DFT results

| Crystal | Space group | Case | Method | Remark | Result | experimental value |
|---|---|---|---|---|---|---|
| ZnMnAsO | P4/nmm | spins 90° spiral | DFT-LDA | - | largest spin moment on one atom 3.269 μB; energy relative to the parallel start -2.870 meV per Mn atom | - |
| Au$_2$Ni$_2$O$_{11}$V$_2$ | C2/m, monoclinic | - | r2SCAN meta-GGA | - | largest spin moment on one atom 0.980 μB | - |
| H$_6$MnNaRb | F$\bar{4}$3m, cubic | - | HSE06 hybrid DFT | - | largest spin moment on one atom 3.236 μB | - |
| tetragonal F$_3$KMn | I4/mcm, tetragonal | +3% uniaxial strain along [001] | DFT-LDA | not the ground state | largest spin moment on one atom 4.426 μB; magnetocrystalline anisotropy (positive for an easy axis) -0.007 meV/atom; magnetocrystalline anisotropy per volume (positive for an easy axis) -0.079 MJ/m³; orbital moment of the most magnetic element 0.004 μB; energy relative to the unstrained cell 3.359 meV/atom; uniaxial stress, positive in tension 2.774 GPa | F3KMn (Pnma): ordered moment 4.8 μB (for Mn, give or take 0.2, at 10 K, by neutron diffraction, on a powder) |
| Br$_6$OsTl | R$\bar{3}$m, rhombohedral | on the lattice of OsTlCl6 | DFT (PBEsol) | - | largest spin moment on one atom 1.357 μB | - |
| AlFe$_2$Ir$_2$SnTi$_2$ | P$\bar{4}$m2, tetragonal | -2% uniaxial strain along [110] | HISS | doubtful: the cells may be in different spin or electronic states, so their differences needn't come from the stated change | largest spin moment on one atom 0.929 μB; energy relative to the unstrained cell 1.150 meV/atom; uniaxial stress, positive in tension -7.445 GPa | - |
| CoIn$_2$Sc$_3$ | P4/mmm, tetragonal | at 10 GPa | TASK | doubtful | largest spin moment on one atom 1.209 μB | - |
| BiCl$_6$V | R$\bar{3}$, rhombohedral | +2% uniaxial strain along [0001] | HSEsol | - | largest spin moment on one atom 1.879 μB | - |
| BaCr2O5 | Pmmn | - | r2SCAN meta-GGA | - | largest spin moment on one atom 1.592 μB | - |
| CoPt$_2$Sc$_3$ | P4/mmm, tetragonal | at 12 GPa | PBEsol+SOC | doubtful | largest spin moment on one atom 0.356 μB | - |
| MnCl2 | P4/nbm | - | r2SCAN meta-GGA | - | largest spin moment on one atom 4.571 μB | - |
| CaCs$_2$Mn$_2$Te$_4$ | C2/m, monoclinic | +0.8% biaxial strain in the (010) plane | r2SCAN meta-GGA | - | largest spin moment on one atom 4.315 μB; energy relative to the unstrained cell 0.469 meV/atom; mean in-plane stress, positive in tension 0.301 GPa | - |
| Cl$_6$FeKY | P312, trigonal | - | PBEsol+SOC | - | largest spin moment on one atom 3.483 μB; largest orbital moment on one atom, in size 0.381 μB | - |
| Ba$_5$O$_{14}$V$_5$ | P$\bar{3}$m1, trigonal | at 4 GPa | HSE06 hybrid DFT | doubtful | largest spin moment on one atom 2.183 μB | - |
| CuF$_6$Zr | I4/m, tetragonal | - | HSE06 hybrid DFT | - | largest spin moment on one atom 0.866 μB | - |
| Li$_3$Na$_3$NiO$_6$Zn$_2$ | P31m, trigonal | - | HSE06 hybrid DFT | - | largest spin moment on one atom 1.648 μB | - |
| CrN$_5$Ti$_2$Zr$_2$ | Cm, monoclinic | spins parallel | DFT-LDA | - | largest spin moment on one atom 1.734 μB | - |
| Sr2FeTaO6 | P4/mmm | +3% biaxial strain in the (001) plane | rev-vdW-DF2+U | - | largest spin moment on one atom 4.292 μB | - |
| manganese carbonate | P2/c | ↑↑ spin arrangement | SCAN+rVV10 | - | largest spin moment on one atom 4.562 μB | MnCO3 (calcite, R-3c): ordered moment 5 μB (for Mn) |
| CoCrRhSe$_4$ | Cm, monoclinic | spins up-up-down | MS-B86bl | - | largest spin moment on one atom 2.934 μB | - |
| HfVO4 | P-421m | on the lattice of HfNbO4 | HSEsol | - | largest spin moment on one atom 1.009 μB | - |
| CeK$_3$S$_8$Sb$_2$ | P2$_1$/c, monoclinic | - | DFT (PBEsol) | - | largest spin moment on one atom 0.878 μB | - |
| NdPd2Sn2 | I4/mmm | - | PBEsol+SOC | - | largest spin moment on one atom 3.129 μB; largest orbital moment on one atom, in size 2.789 μB | - |
| Br$_4$Mo | C2/m, monoclinic | -0.8% uniaxial strain along [001] | r2SCAN+rVV10 | - | largest spin moment on one atom 0.824 μB | - |
| CrSeBr | C2/m | - | r2SCAN meta-GGA | - | largest spin moment on one atom 3.203 μB | - |
| FeNbO$_6$Ta | Cm, monoclinic | spins up-up-down | PBEsol+U | - | largest spin moment on one atom 3.340 μB; energy relative to the parallel start 1.331 meV per Fe atom | - |
| Br$_3$Ce | P6$_3$/m, hexagonal | - | r2SCAN meta-GGA | - | largest spin moment on one atom 0.987 μB | - |
| C$_{10}$H$_8$Cl$_2$CuI$_2$N$_2$ | P$\bar{1}$, triclinic | +1.5% uniaxial strain along [100], other dimensions held | r2SCAN-L | - | largest spin moment on one atom 0.538 μB | - |
| BiFeNbO$_6$Sr | R3, rhombohedral | - | HSE06 hybrid DFT | - | largest spin moment on one atom 3.593 μB | - |
| NiGaSi2O6 | R3 | R3 order with 50% unlike pairs | r2SCAN meta-GGA | - | largest spin moment on one atom 1.634 μB; energy relative to the R3 order with 100% unlike pairs -133.2 meV/atom | - |
| CrF$_4$Ge | C2/c, monoclinic | at 3 GPa | r2SCAN+rVV10 | - | largest spin moment on one atom 3.268 μB | - |
| Mn2O3 | Ia-3 | - | AM05 | - | largest spin moment on one atom 3.793 μB | Mn2O3 (Pbca): ordered moment 3.3 μB (for Mn, 2 K, neutron powder diffraction) |